Ta₂NbMn₉ (space group P1, #1) by DFT (r2SCAN) → bulk modulus 100 GPa
Gd₃Ga₅O₁₂ garnet by DFT (r2SCAN) → mean electron effective mass 0.35 m_e
La₃Ge₃Br₂ (space group C2/m, #12) by r2SCAN+rVV10 → electrons per atom (filled shells, La 5d) 2.0, band centre from the Fermi level (filled shells, La 5d) -3.00 eV, electrons per atom (filled shells, La 4f) 0.2, band centre from the Fermi level (filled shells, La 4f) -2.36 eV, electrons per atom (filled shells, Ge 4s) 1.3, band centre from the Fermi level (filled shells, Ge 4s) -8.58 eV
RbMgH₂F (space group P4/mmm, #123) by DFT (r2SCAN) → nearest neighbours (Mg–H) 2.04 Å, nearest neighbours (Mg–F) 2.05 Å, nearest neighbours (Rb–F) 2.88 Å
LiCuO (space group I4/mmm, #139) by DFT (r2SCAN) → field gradient Vzz (Li) -0.25 ×10²¹ V/m², field gradient's asymmetry (Li) 0.63, quadrupole coupling size (Li) 0.241 MHz, highest NQR line (Li) 0.128 MHz, field gradient Vzz (Cu) -8.03 ×10²¹ V/m², field gradient's asymmetry (Cu) 0.09
ordered LaSb₀.₇₅As₀.₂₅ (space group Cmmm, #65), 121Sb Mössbauer spectroscopy by r2SCAN+rVV10 → mean isomer shift against InSb 1.03 mm/s
Mn2InTaO6 (space group R3) by r2SCAN+U → shear modulus 71.4 GPa, Young's modulus 189 GPa, Poisson ratio 0.32, density 6.99 g/cm³, hydrostatic bulk modulus 174 GPa, universal anisotropy index 0.09
ordered Hf₀.₂₅Zr₀.₇₅Co (space group Pmmm, #47) by DFT (r2SCAN) → nearest neighbours (Hf–Co) 2.75 Å, nearest neighbours (Zr–Co) 2.76 Å
Ca₃Pd₂Sn₄ (space group C2/m, #12) by DFT (r2SCAN) → absorption of a small sphere in water (400 to 700 nm) 18 μm²/μm³, absorption of a small sphere in water (700 to 1350 nm) 6.6 μm²/μm³
K₄ThPu₃S₈ (space group R-3m, #166) by r2SCAN+rVV10 → volume 27.2 Å³/atom
MgPt₈ (space group I4/mmm, #139) by DFT (r2SCAN) → volume 15.2 Å³/atom
RhIrP6 (space group C2/m) by DFT (r2SCAN) → elastic constant (C44) 118 GPa, elastic constant (C55) 120 GPa, elastic constant (C66) 115 GPa, elastic constant (C15) -0.4 GPa, elastic constant (C25) 0.0 GPa, elastic constant (C35) 0.4 GPa
CaHf₂Rh₃ (space group P4/mmm, #123) by DFT (r2SCAN) → wavelength (dip in reflectance) 460 nm, reflectance (dip in reflectance) 32 %
TlPaOS₂ (space group P4/mmm, #123) by DFT (r2SCAN) → field gradient Vzz (Tl) -0.61 ×10²¹ V/m², field gradient's asymmetry (Tl) 0.00, field gradient Vzz (Pa) -42.5 ×10²¹ V/m², field gradient's asymmetry (Pa) 0.00, field gradient Vzz (O) 0.72 ×10²¹ V/m², field gradient's asymmetry (O) 0.00
Mn2Rh5CuB2 (space group P4/mbm) by DFT (r2SCAN) → mean Bader basin volume (Mn) 10.8 Å³, mean Bader basin volume (Rh) 15.5 Å³, mean Bader basin volume (Cu) 10.9 Å³, mean Bader basin volume (B) 6.5 Å³
Ba₂Zn₃Ga₂ (space group C2/m, #12) by DFT (r2SCAN) → mean Bader basin volume (Ba) 30.8 Å³, mean Bader basin volume (Zn) 22.8 Å³, mean Bader basin volume (Ga) 28.0 Å³
TiTa₃Mo₄ (space group P4/mmm, #123) by DFT (r2SCAN) → electrons per atom (filled shells, Ti 3d) 2.8, band centre from the Fermi level (filled shells, Ti 3d) -1.34 eV, electrons per atom (filled shells, Ta 5d) 3.9, band centre from the Fermi level (filled shells, Ta 5d) -2.02 eV, electrons per atom (filled shells, Mo 4d) 5.4, band centre from the Fermi level (filled shells, Mo 4d) -1.87 eV
Zr₂PtSi₂ (space group Immm, #71) by DFT (r2SCAN) → formation energy -1.10 eV/atom
Rb₂Ac₂PaSe₆ (space group C2/m, #12) by r2SCAN+rVV10 → mean electron effective mass 4.00 m_e
Ni5S4 (space group I-42m) by DFT (r2SCAN) → nearest neighbours (Ni–S) 2.18 Å
Ni₃RhPt₃ (space group R-3, #148) by DFT (r2SCAN) → calculated band gap 0.00 eV
ScCoZn₃ (space group P-1, #2) by DFT (r2SCAN) → net magnetic moment 0.10 μB/atom
AgHgPS₄ (space group Pc, #7) by DFT (r2SCAN) → electron density of states mass 0.32 m_e, effective density of conduction states at 300 K 4.6e+18 per cm³, distance to the next conduction band 0.29 eV, hole mass 1.0 m_e, hole density of states mass 1.0 m_e, effective density of valence states at 300 K 2.6e+19 per cm³
Ge₄SiS₆ (space group Cc, #9) by r2SCAN+rVV10 → elastic constant (C44) 6.4 GPa, elastic constant (C55) 10.5 GPa, elastic constant (C66) 5.2 GPa, elastic constant (C15) -3.4 GPa, elastic constant (C25) -0.9 GPa, elastic constant (C35) -7.2 GPa
LaRhAl₄ (space group Pmma, #51) by DFT (r2SCAN) → unscreened plasma energy of free electrons 2.20 eV, least unscreened plasma energy over polarisations 2.11 eV, lowest plasmon 14.44 eV, sunlight absorbed by an opaque piece 43 %, daylight through a 10 nm film 16 %, width of hyperbolic range 0.00 eV
CsCo₂P₂ (space group I4/mmm, #139) by DFT (r2SCAN) → elastic constant (C11) 148 GPa, elastic constant (C12) 39.2 GPa, elastic constant (C13) 29.5 GPa, elastic constant (C33) 88.2 GPa, elastic constant (C44) 35.0 GPa, elastic constant (C66) 71.1 GPa
Nb₂VFe (space group P4/mmm, #123) by DFT (r2SCAN) → plasma frequency 5.12 eV, rms Fermi velocity 4.18 ×10⁵ m/s, resistivity times mean free path 8.65 ×10⁻¹⁶ Ω m², lowest plasma frequency 5.06 eV, highest plasma frequency 5.14 eV, resistivity times mean free path along best axis 8.45 ×10⁻¹⁶ Ω m²
La4Au3Sn (space group Pmm2) by DFT (r2SCAN) → magnetisation 0.015 T, spin polarisation at Fermi level 5 %
C₁₄H₁₂BF₂NO₂ (space group Cc, #9) by r2SCAN+rVV10 → nearest neighbours (C–H) 1.08 Å, nearest neighbours (C–N) 1.31 Å, nearest neighbours (C–O) 1.33 Å, nearest neighbours (B–F) 1.38 Å, nearest neighbours (C–C) 1.38 Å
Cs₂LaUS₄ (space group P2/m, #10) by r2SCAN+rVV10 → volume 31.3 Å³/atom
RhPdCu₃ (space group Cm, #8) by DFT (r2SCAN) → mean interband ε2 from 800 to 2500 nm 64
orthorhombic ε-gallium oxide by DFT (r2SCAN) → shear modulus 76.9 GPa, Young's modulus 205 GPa, Poisson ratio 0.33, density 6.13 g/cm³, hydrostatic bulk modulus 201 GPa, universal anisotropy index 0.27; vs expt.: Ga2O3 (Pna21): Young's modulus 256.1 GPa (film, (001) face, nanoindentation); Ga2O3 (α (corundum type), R-3c): density 6.4762 g/cm³ (297 K, X-ray density); Ga2O3 (β, C2/m): shear modulus 88 GPa (single crystal), Poisson's ratio 0.295 (Voigt average from measured single-crystal stiffnesses), bulk modulus 185 GPa (298 K, Voigt average of measured single-crystal stiffnesses)